First-principles data

Task: estimate the HSE06@PBE result for Ba3SiS (space group P3m1) (at 2 GPa).
Answer: calculated band gap 0.84 eV

Task: estimate the WC result for TaNbW$_2$ (space group C2/c, no. 15).
Answer: calculated band gap 0.00 eV

Measurements on SrBrI (Pnma) find an optical gap of 5.7 eV (78 K).
Task: estimate the HSE06@PBE result for SrBrI (space group P3m1, no. 156).
Answer: calculated band gap 5.04 eV

Q: What does DFT (LDA) give for GeSi$_2$O$_6$ (space group C222, no. 21) (uniaxially strained by +3% along [001])?
A: The calculated band gap is 4.49 eV.

Q: What does GLLB-SC give for MgZnSi$_2$N$_4$ (space group P2$_1$, no. 4) (+1.5% biaxial strain parallel to (001))?
A: The calculated band gap is 5.65 eV.

Q: What does revPBE give for FeCo6Pt (space group P4/mmm) (+1.5% biaxial strain in the (110) plane)?
A: The calculated band gap is 0.00 eV.

Q: What does GW (G0W0 from PBE) give for Al$_2$SeS (space group P$\bar{3}$m1, no. 164)?
A: The calculated band gap is 2.12 eV.

Task: estimate the DFT-PBE result for NaLiSi$_2$ (space group Imm2, no. 44).
Answer: calculated band gap 0.19 eV